Calculated properties

According to PET-OMat-S (machine-learned potential), CaYB4 (space group P6/mmm) (remark: without LO-TO splitting) has a highest phonon wavenumber at q = 0 (without LO–TO splitting) of 644 cm⁻¹.
At the r²SCAN level, Y2PTe (space group R-3m) shows a heat of formation of -1.82 eV per atom.
At the HSE level, AlGa2CdLa (space group I-4m2) shows a heat of formation of -0.52 eV per atom.
According to rVV10, AuAgS (space group P2_1/m) (ε_biax = -2% in the (100) plane) (remark: without LO-TO splitting) has a highest phonon wavenumber at q = 0 (without LO–TO splitting) of 292 cm⁻¹.
According to evGW@r²SCAN, Al4As3Bi (space group P-43m) (same cell size and shape as Ga4As3Bi) has a calculated lowest direct bandgap of 1.276 eV.
According to HSE, GaRu3Ti2 (space group P4/mmm) has a cell volume per atom of 13.9 Å³/atom.
At the PET-OMat-S (machine-learned potential) level, Al2CO (space group R-3m) ((10-10)-plane biaxial strain: +2.25%, cell clamped out of plane) shows a strain energy per atom of 13.40 meV per atom and a mean in-plane normal stress in the tension-positive convention of 8.823 GPa.
According to HSE, Zn2Ba2AsSbF2 (space group P4mm) (-1.5% uniaxial strain parallel to [100]) has a calculated band gap Eg of 0.55 eV.
At the r²SCAN level, HfSi4C3Ge2 (space group Cm) shows an average distance from the Hf site to its 2 nearest neighbors of 2.149 Å.
At the HSE level, GaLaCaSi (space group Amm2) (remark: doubtful: it includes the strain energy of another functional's geometry) shows a heat of formation of -0.68 eV per atom.
According to r²SCAN, ZnAu2SiTe4 (space group I-42m) (remark: without LO-TO splitting) has a highest phonon wavenumber at q = 0 (without LO–TO splitting) of 327 cm⁻¹.
According to GGA-PBEsol, Ga6CuCdCa2 (space group C222) has a DOS near EF (about ±0.4 eV) of 0.280 states/eV per atom, a largest normal-mode wavenumber at the simulation cell's Brillouin-zone center of 252.0 cm⁻¹ and an enthalpy of mixing ΔH_mix from the I-4m2 end members CaCdGa3 and CaCuGa3 of -8.147 meV per atom.
According to SCAN, AlZr4AsN2 (space group P-6m2) has a heat of formation of -1.38 eV per atom.
According to LC-ωPBE, Sc3AlN4 (space group Pm-3m) (at 6 GPa) has a calculated lowest direct bandgap of 6.276 eV.
According to GGA-PBEsol, Rb3KH4 (space group Cmmm) has an ε∞ (isotropic average) of 2.936 and a long-wavelength refractive index n∞ averaged over polarisation directions of 1.713.
At the HISS level, BiHf2Zn2Sb (space group Imma) shows a calculated band gap Eg of 0.00 eV.
At the GGA-PBEsol level, RuRhAl2 (space group Fm-3m) shows a DOS near EF (about ±0.2 eV) of 0.300 states/eV per atom, an average Fermi velocity of 7.855 10⁵ m/s, a free-carrier plasma energy averaged over all directions of 6.301 eV and a ρ × λ (directional average) of 10.85 10⁻¹⁶ Ω m².
At the PET-MAD-S 1.6 (machine-learned potential) level, Ag2CuAuSb2 (space group P-4m2) shows a cell volume per atom of 20.2 Å³/atom.
According to r²SCAN, GaInB2N4 (space group I-42m) (P = 4.5 GPa) has a cell volume per atom of 9.1 Å³/atom.
According to DFT-LDA, Na4RbCs3Se2Te2 (space group I4mm) (remark: doubtful: it includes the strain energy of another functional's geometry) has an enthalpy of mixing ΔH_mix from the P4mm end members Rb2Na2SeTe and Cs2Na2SeTe of 0.527 meV per atom.
According to revTPSS, BaAs2P (space group C2/m) (remark: doubtful: it includes the strain energy of another functional's geometry) has a heat of formation of -0.71 eV per atom.
At the sX-LDA level, Zn2Ca2OSe2F2 (space group I4/mmm) shows a calculated lowest direct bandgap of 3.487 eV.
According to r²SCAN, Nb2Ta (space group Cmcm) has a cell volume per atom of 18.0 Å³/atom.
According to PET-OMat-S (machine-learned potential), AlPS4 (space group I-4) has a bulk modulus B0 of 21 GPa.
At the HSE level, BiInCdMg (space group Pmmm) (ε = -2.4% along [001], all other strain components zero) shows a calculated band gap Eg of 0.00 eV.
According to r²SCAN+rVV10, CuSrAsF (space group P4/nmm) has a calculated band gap Eg of 0.00 eV.
According to AM05, PtBaTl2O4 (space group I-4m2) has a cell volume per atom of 17.7 Å³/atom.
According to HSE, Co4NbSc (space group F-43m) (ε_biax = +1% in the (110) plane) has a cell volume per atom of 12.6 Å³/atom.
At the SG4 level, LuY3Ag2 (space group P4/mmm) shows a cell volume per atom of 25.4 Å³/atom.
In the lab, unstrained V3Ge (Pm-3n) shows a volume of 13.65 Å³/atom (diffraction). According to HISS, A15 V3Ge (-1.2% uniaxial strain parallel to [110]) has a cell volume per atom of 13.0 Å³/atom.
According to GGA-PBEsol, TiRu5Si4 (space group P4/mmm) has a DOS near EF (about ±0.2 eV) of 0.224 states/eV per atom, a Hill shear modulus of 114.7 GPa, a VRH-averaged elastic modulus E of 300.9 GPa, an elastic constant C11 of 486.5 GPa, an elastic constant C12 of 142.8 GPa and an elastic constant C13 of 164.0 GPa.
According to MACE-MPA-0 (machine-learned potential), AgNiIrBa (space group R3m) has a Hill shear modulus of 23.45 GPa, a VRH-averaged elastic modulus E of 62.23 GPa, an elastic constant C11 of 143.7 GPa, an elastic constant C12 of 52.55 GPa, an elastic constant C13 of 39.86 GPa and an elastic constant C33 of 55.92 GPa.